compound	case	functional	average volume per atom [Å^3/atom]	experiment
calcite-type MgCO₃	+2.4% [112̄0] uniaxial strain	GGA-PBE	10	unstrained MgCO3 (R-3c): volume 9.31 Å³/atom (diffraction)
chalcopyrite CdGeP₂	-0.75% [100] uniaxial strain	r²SCAN	22	unstrained CdGeP2 (I-42d): volume 22.15 Å³/atom (diffraction)